First-principles data

Li2ZnSn in F-43m; r2SCAN meta-GGA; atomic volume: 16.9 Å^3/atom [experiment: Li2ZnSn (Fm-3m): volume 18.38 Å³/atom (diffraction)]
YThFe4Ge4 in P4/mmm, double counting: fixed, kelvin: 600; PBEsol+DMFT at 600 K with a fixed double counting; magnetic-ion contribution to the states at the poorer edge of the DMFT gap (0 if there is no gap or a wide band sets it): 0.0 %